- ordered Sn0.1Si0.4Ge0.5 in Imm2, -1% biaxial strain parallel to (001): r2SCAN meta-GGA calculated minimum direct band gap 0.508 eV
- InAl5Sb2As4 in Pmm2: GW (G₀W₀@PBE) calculated minimum direct band gap 1.273 eV
- HfGeO4 in P-4m2: GW (G₀W₀@PBE) calculated minimum direct band gap 1.886 eV
- CaSrSn2O6 in P4/mmm: HSE06@PBE calculated minimum direct band gap 4.236 eV
- YLuSc2O6 in P-6m2: WC calculated minimum direct band gap 3.149 eV
- ordered Ge0.3125Si0.6875 in Pm: HSEsol calculated minimum direct band gap 0.871 eV
- RbBr in Pm-3m, +1% biaxial strain parallel to (001): HSE06@PBE calculated minimum direct band gap 5.689 eV [experimental value: unstrained RbBr (rock salt, Fm-3m): band gap 7.2 eV (mostly low-temperature values)]
- Bi2Te3 in R-3m: GW (G₀W₀@PBE) calculated minimum direct band gap 0.479 eV [experimental value: smallest direct gap 0.18 eV]
- Al4P3N in P-43m: GGA-PBE calculated minimum direct band gap 0.620 eV
- α-CsPbBr3: GW (G₀W₀@LDA) calculated minimum direct band gap 2.620 eV
- TiSi3O8 in P2/m: GGA-PBE calculated minimum direct band gap 1.213 eV
- rocksalt CdS: GGA-PBEsol (remark: doubtful: the gap is so narrow that the bands may be crossed or inverted) calculated minimum direct band gap 1.858 eV [experimental value: CdS (P63mc): band gap 2.42 eV]
- CsKAgGaCl6 in P42/mmc: GGA-PBE calculated minimum direct band gap 0.958 eV
- K2TaNbO6 in Pm, -1.5% biaxial strain parallel to (001): r2SCAN meta-GGA calculated minimum direct band gap 3.127 eV
- ordered In0.8Ga0.2P in Imm2: GLLB-SC calculated minimum direct band gap 1.608 eV [experimental value: In0.8Ga0.2P (alloy, F-43m): band gap 1.54 eV (single crystal, 300 K, direct, absorption)]
- K4AgAuBi2 in C2/m, +1% biaxial strain in the (100) plane: GGA-PBE calculated minimum direct band gap 0.983 eV
- rhombohedral perovskite BiAlO3, -0.75% biaxial strain parallel to (0001): GGA-PBEsol calculated minimum direct band gap 2.902 eV
- LaAl2ScO6 in P3m1: LAK calculated minimum direct band gap 3.814 eV
- orthorhombic GeS in Pnma, -1% biaxial strain parallel to (100): HSE06@PBE calculated minimum direct band gap 1.579 eV [experimental value: unstrained GeS (Pnma): smallest direct gap 1.6 eV (single crystal, room-temperature absorption)]
- ordered W0.25Mo0.75Se2 in P-6m2, +0.5% biaxial strain parallel to (0001): GGA-PBE calculated minimum direct band gap 1.247 eV
- Pt3SeS5, nanosheet, +2.25% equibiaxial in-plane strain: WC calculated minimum direct band gap 1.686 eV
- orthorhombic perovskite NaZnF3: PBE0@PBE calculated minimum direct band gap 7.247 eV
- h-BN, pressurized to 3 GPa: GW (G₀W₀@PBE) calculated minimum direct band gap 4.795 eV [experimental value: BN (hexagonal (h-BN), P63/mmc): smallest direct gap 6.4 eV (film, 300 K, photocurrent spectroscopy)]
- LiLaW2S8 in I-4: HSE06@PBE calculated minimum direct band gap 1.821 eV